Computed values

monoclinic TaW₄Mo (P2₁/m, No. 11), substitutional Zr on the Ta site (Zr_{Ta}), 1/4 substitution by r2SCAN+SOC (remark: doubtful: it includes the strain energy of another functional's geometry) -> energy of substitution 0.72 eV
orthorhombic SrCa₂Ir (001) surface (Cmcm, No. 63), t_film = 4.6 Å by HSE06 -> theoretical band gap Eg 0.00 eV
rhombohedral Rh₃Cu (101̄0) surface (R3̄m, No. 166), t_film = 7.7 Å by r2SCAN -> ⟨dNN⟩ 2.562 Å, separation of the film's two opposite outermost atomic planes 6.854 Å, min. internuclear distance 2.475 Å
rhombohedral Pt₃Ag₂ (101̄1) surface (R3̄m, No. 166), t_film = 9.6 Å by r2SCAN+SOC -> DOS within ~0.2 eV of EF 0.866 states/eV per atom
pyrochlore Gd₂Sn₂O₇ by HSE06 -> theoretical largest energy gap near the Fermi level 4.534 eV, theoretical electronic gap between occupied and empty levels 4.534 eV, maximum local spin moment 6.930 Bohr magnetons [expt.: band gap 4.9 eV (experimental value quoted from Pei et al.), ordered moment 6 μB (pyrochlore, for Gd, 0.1 K, powder neutron diffraction)]
triclinic HfSSe (P1, No. 1), substitutional Sb on the Se site (Sb_{Se}) (site 1 of 5), 1/10 substitution by r2SCAN+D3(BJ) -> energy of substitution 2.89 eV
rhombohedral Ti₃VWC₅ (R3m, No. 160), substitutional P on the C site (P_{C}) (site 4 of 5), 1/20 substitution by N12 -> DOS within ~0.4 eV of EF 0.323 states/eV per atom
tetragonal Ti₂WAl (P4/mmm, No. 123) by rMS-RPBEl (remark: doubtful: it includes the strain energy of another functional's geometry) -> formation energy -0.28 eV per atom
orthorhombic Hf₆Re₂WPt₃ (Cmmm, No. 65) by HSEsol -> theoretical band gap Eg 0.00 eV
orthorhombic Rb₂PdCl₃I (Amm2, No. 38), neutral Rb self-interstitial (Rbᵢ), 28-atom simulation cell by HSE06 (remark: doubtful) -> theoretical largest energy gap near the Fermi level 2.102 eV
monoclinic CuCdGaS₃ (010) surface (Cm, No. 8), t_film = 3.8 Å by HSE12s -> conduction band minimum below the vacuum level 3.25 eV
tetragonal Sr₂Zn₃SnGe₄ (P4̄m2, No. 115), neutral antisite Ge on the Zn sublattice (Ge_{Zn}) (5-fold site), 30-atom simulation cell by r2SCAN -> mean radial displacement of the defect's first coordination shell (positive outward) 0.092 Å, displacement d_max of the most displaced host atom 0.118 Å